Within DFT (r2SCAN), AlBP$_{2}$ (P$\bar{4}$m2) ((001) plane strained biaxially by -1%) is found to have a unit cell dimension a of 3.452 Å, a lattice constant c of 5.240 Å, a density ρ of 2.652 g/cm^3, a mean nearest-neighbour distance of 2.108 Å, a minimum first-shell distance around B of 2.043 Å and a longest B bond length in the first coordination shell of 2.043 Å. WHfTiO$_{6}$ (P312) was studied in DFT-PBEsol, where its unit cell dimension a equals 5.107 Å, its lattice constant c equals 4.395 Å, its density ρ equals 8.467 g/cm^3 and its mean nearest-neighbour distance equals 1.998 Å. Within hybrid DFT (HSE06), wolframite-type nickel tungstate ((010) plane strained biaxially by +1.5%) (remark: not the ground state) is found to have a unit cell dimension a of 4.684 Å, a length of lattice vector b of 5.599 Å, a lattice constant c of 4.976 Å, a density ρ of 7.801 g/cm^3, a mean nearest-neighbour distance of 1.876 Å and a minimum first-shell distance around Ni of 2.075 Å. When NiWO4 (P2/c) is measured, a = 4.599, b = 5.661, c = 4.907 Å (powder, on the paper's own axes). Within DFT (r2SCAN), tetragonal YNbO4 (I41/a) is found to have a unit cell dimension a of 5.199 Å, a lattice constant c of 10.98 Å, a density ρ of 5.502 g/cm^3, a mean nearest-neighbour distance of 1.952 Å and an average bond length from Nb to its 4 closest atoms of 1.874 Å. When it is measured, a = 5.16, c = 10.91 Å (scheelite) and the density is 5.7 g/cm³ (fergusonite, tetragonal, natural mineral). LaRh2Si2N (I4/mmm) was studied in DFT (r2SCAN), where its unit cell dimension a equals 4.027 Å, its lattice constant c equals 11.73 Å, its density ρ equals 7.244 g/cm^3 and its mean nearest-neighbour distance equals 2.121 Å. InBSb$_{2}$ (P$\bar{4}$m2) (-0.8% uniaxial deformation along [001]) was studied in DFT-PBEsol, where its unit cell dimension a equals 4.064 Å, its lattice constant c equals 6.123 Å, its density ρ equals 6.060 g/cm^3, its mean nearest-neighbour distance equals 2.461 Å, its minimum first-shell distance around In equals 2.749 Å and its longest In bond length in the first coordination shell equals 2.749 Å. β-ErH2 (Fm-3m) was studied in DFT-PBEsol, where its unit cell dimension a equals 5.146 Å, its density ρ equals 8.249 g/cm^3, its mean nearest-neighbour distance equals 2.228 Å, its minimum first-shell distance around H equals 2.228 Å and its longest H bond length in the first coordination shell equals 2.228 Å. When ErH2 (Fm-3m) is measured, a = 5.123 Å (fcc) and the density is 8.36 g/cm³ (fluorite). Within DFT (r2SCAN), Hf$_{4}$IrAu (P4/mmm) (+1% uniaxial deformation along [001]) is found to have a unit cell dimension a of 3.231 Å, a lattice constant c of 11.24 Å, a density ρ of 15.60 g/cm^3, a mean nearest-neighbour distance of 2.900 Å, a minimum first-shell distance around Au of 2.966 Å and a longest Au bond length in the first coordination shell of 3.231 Å.